DFT results

compound  symmetry  case  method  result  experimental value
Ca2ZrTeO6  C2/m  -  PBE  mean distance from the Zr site to its 6 nearest neighbours 2.111 Å  -
SiPBr  Ima2, #46  uniaxially strained by +2% along [001]  PBE+D3(BJ)  lattice constant a 5.756 Å; lattice constant b 4.819 Å; lattice constant c 11.44 Å; density 2.910 g/cm³; mean distance to the nearest neighbour 2.266 Å; shortest distance from P to its first shell of neighbours 2.155 Å  -
magnesium oxide (MgO)  P4<sub>2</sub>/mnm, #136  uniaxially strained by -2% along [001]  GW (G₀W₀@PBEsol)  calculated smallest direct gap 5.725 eV  unstrained MgO (rock-salt, Fm-3m): band gap = 7.8 eV (approximate)
AuCu<sub>2</sub>Bi<sub>3</sub>  P-3m1, #164  -  PBE  density of states within about 0.4 eV of the Fermi level 0.461 states/eV per atom  -
Pt  Fm-3m  at 15 GPa  GFN1-xTB (tight binding)  volume 16 Å³ per atom  Pt (Fm-3m) at ambient pressure: volume = 15.08 Å³/atom (diffraction)
Cd<sub>2</sub>SbI  R-3m, #166  -  rev-vdW-DF2  density of states within about 0.2 eV of the Fermi level 0.306 states/eV per atom; mean Fermi velocity 6.916 10⁵ m/s  -
ordered Sn<sub>0.5</sub>Si<sub>0.5</sub>C  P-4m2, #115  (110) biaxial strain, ε = +1.5%  HSE06@PBE  calculated band gap 1.7 eV  -
Hf<sub>2</sub>Nb<sub>3</sub>N<sub>5</sub>  R-3m, #166  pressure: 20 GPa  PBEsol  lattice constant a 3.072 Å; lattice constant c 37.54 Å; density 11.46 g/cm³; mean distance to the nearest neighbour 2.166 Å  -